DFT results

Compound  Symmetry  Case  experiment  Method  Formation energy from the elements [eV atom⁻¹]
InRh2Te  P4/nmm  -  -  PBE  -0.3
AlN3W  Cc  -  -  r2SCAN  -0.8
Ag5Au3Sn4O12  P-62m  -  -  r2SCAN  -1.0
Ti3P-type SiTa3  -  -  formation enthalpy -36.9 kcal/mol (298 K)  r2SCAN  -0.5
Pt8In2P  P4/mmm  -  -  r2SCAN  -0.5
ErScRu2  P4/mmm  -  -  PBEsol  -0.4
Ba2Pd3Ge  R-3m  -  -  r2SCAN  -0.6
cristobalite-type boron arsenate  I-4  -  -  r2SCAN  -1.8
PtW  P4/mmm  -  -  PBE  -0.2
Ga8IrTi2  P4/mmm  -  -  r2SCAN  -0.4
HgPd2Sc  Fm-3m  -  -  r2SCAN+rVV10  -0.7
SrCa2Sb2  Pnma  -  -  r2SCAN  -1.2
K2NiF6 (dipotassium hexafluoronickelate)  Fm-3m  -  formation enthalpy -1963 kJ/mol (at 298 K, by solution calorimetry)  r2SCANh  -2.5
In2CrSiO8  Amm2  -  -  r2SCAN  -2.1
RhIr2Te4Se2  C2/m  -  -  PBEsol  -0.3
CuRhO2  P63/mmc  -  -  r2SCAN  -0.8
BeCo2O4  Fd-3m  -  -  r2SCAN  -1.8
CsCaPO4 (cesium calcium orthophosphate)  P63  -  -  r2SCAN+rVV10  -2.8
Ga3Mo2Ti3  P63/mcm  -  -  r2SCAN  -0.4
CsS2  Cm  -  -  r2SCAN+rVV10  -0.8
P2S6Zr  P42/m  -  -  vdW-DF3-opt2  -0.7
Cl5CuRb4  C2/m  -  -  r2SCAN+rVV10  -1.9
Cs2F6NaTl  Fm-3m  -  -  optB86b-vdW  -2.6
La2Al3Ge4  Cmce  -  -  r2SCAN  -0.5
ScRh4Tl4  R-3m  -  -  r2SCAN  -0.2
AuLaTh  Pnma  ISPIN = 1  -  r2SCAN+rVV10  -0.4
Zr2N2Se  P63/mmc  -  -  r2SCAN+rVV10  -1.9
LiO4Rb2V  Cmc21  -  -  r2SCAN  -2.4
BiPO4 (bismuth orthophosphate)  C2221  -  BiPO4 (monoclinic, P21/c): formation enthalpy -1173 kJ/mol  r2SCAN  -2.0
LiNiIn2  Fm-3m  -  -  r2SCAN+rVV10  -0.3
Rh7B3  P63mc  -  -  r2SCAN  -0.3
hexagonal lithium strontium orthophosphate  P63  -  -  r2SCAN+rVV10  -2.9